Calculated properties

Ag3Al5 (Amm2, No. 38) / r²SCAN+SOC / volume: 16.4 Å³/atom
Pb4S2SeTe (C2/m, No. 12) / GGA-PBEsol (remark: doubtful) / hole mass (harmonic mean over directions): 0.105 m_e
ScBiSb2Se2Te4 (Pm, No. 6), +1.5% biaxial strain in the (010) plane / r²SCAN+D3(BJ) / energy relative to the unstrained cell: 2.349 meV/atom / mean in-plane stress, positive in tension: 0.773 GPa
ScCuS2 (P3m1, No. 156) / optB88-vdW / theoretical band gap: 0.91 eV; vs expt.: band gap 2.05 eV (powder, diffuse reflection spectroscopy)
HgAlPSe (R3m, No. 160) / r²SCAN / mean electron effective mass: 0.10 m_e
ZrPd2Mg (P6_3/mmc, No. 194) / r²SCAN / density: 7.630 g/cm³ / mean distance to the nearest neighbour: 2.706 Å / lattice constant a: 4.388 Å / lattice constant c: 8.573 Å / mean distance from the Mg site to its 6 nearest neighbours: 2.646 Å
NaLiTe (P4/nmm, No. 129) / MACE-MPA-0 (machine-learned potential) / volume: 25.2 Å³/atom; vs expt.: NaLiTe (Pnma): volume 25.07 Å³/atom (diffraction)
K5PS (P4/mmm, No. 123) / HSE / density: 1.886 g/cm³ / mean distance to the nearest neighbour: 3.283 Å / lattice constant a: 5.356 Å / lattice constant c: 7.933 Å / mean distance from the K site to its first shell of neighbours: 3.563 Å
BaLa2Ag (P4mm, No. 99) / WC / volume: 34.1 Å³/atom
Ti3Ru (Immm, No. 71), -2% biaxial strain in the (001) plane / PET-MAD-S 1.6 (machine-learned potential) / volume: 15.5 Å³/atom
RuAl (P4/mmm, No. 123) / r²SCAN / formation energy: -0.73 eV/atom; vs expt.: RuAl (Pm-3m): formation enthalpy -124.1 kJ/mol (powder, direct synthesis calorimetry)
ZnInNO (Pmc2_1, No. 26) / r²SCAN / volume: 13.7 Å³/atom
YCuIn (C2/m, No. 12) / r²SCAN+rVV10 / density of states within about 0.2 eV of the Fermi level: 0.510 states/eV per atom
Hf3TaC4 (Cmmm, No. 65) / MACE-MPA-0 (machine-learned potential) / shear modulus (Hill average): 224.5 GPa / Young's modulus (Hill average): 543.5 GPa / Poisson's ratio (Hill average): 0.210 / longitudinal speed of sound in a polycrystal: 6.839 km/s / transverse speed of sound in a polycrystal: 4.141 km/s / elastic Debye temperature: 593.2 K
La6P2Se3S (C2, No. 5) / GGA-PBEsol (remark: without LO-TO splitting) / highest zone-center phonon frequency: 268 cm-1
polar orthorhombic HfO2 (Pca2_1, No. 29) / r²SCAN / lattice constant a: 5.222 Å / lattice constant b: 5.008 Å / lattice constant c: 5.037 Å / density: 10.61 g/cm³ / mean distance to the nearest neighbour: 2.053 Å / shortest distance from Hf to its first shell of neighbours: 2.025 Å; vs expt.: HfO2 (phase not stated): density 10.01 g/cm³
MgAg2TiSe4 (I-4, No. 82), +2.25% shear strain between [110] and [001] / PBEsol+DMFT / largest lasting moment of a d shell in the paramagnet: 0.053 μB / largest instantaneous moment of a d shell: 1.492 μB
Ga3AlNAs3 (Pm) / r²SCAN / lattice constant a: 6.209 Å / lattice constant b: 3.749 Å / lattice constant c: 6.591 Å / density: 5.140 g/cm³ / mean distance to the nearest neighbour: 2.205 Å / β of the conventional cell: 90.55 °
Rb4HgSb2 (R-3m, No. 166) / GGA-PBEsol / volume: 47.9 Å³/atom
Hf5Te (C2/m, No. 12) / r²SCAN / density: 12.74 g/cm³ / mean distance to the nearest neighbour: 3.036 Å / lattice constant a: 10.64 Å / lattice constant b: 3.979 Å / lattice constant c: 6.614 Å / β of the conventional cell: 108.2 °
Ti4W5 (P-3m1) / PBEsol+DMFT / largest lasting moment of a d shell in the paramagnet: 0.151 μB / largest instantaneous moment of a d shell: 1.600 μB / mass enhancement of the quasiparticles: 1.074
tetragonal BaO2 (I4/mmm), +4.5% shear strain between [001] and [110] / GGA-PBEsol / lowest optical phonon at the zone centre (negative if imaginary): 162.4 cm⁻¹ / mean electronic relative permittivity: 3.685 / long-wavelength refractive index (mean over directions): 1.920; vs expt.: unstrained BaO2 (I4/mmm): refractive index 1.85 (at 589 nm, greatest principal value)
MoVN (P3m1) / HSE / formation energy: -0.53 eV/atom
OF2 (I41/amd), at 0.5 GPa / rVV10 / volume: 14.8 Å³/atom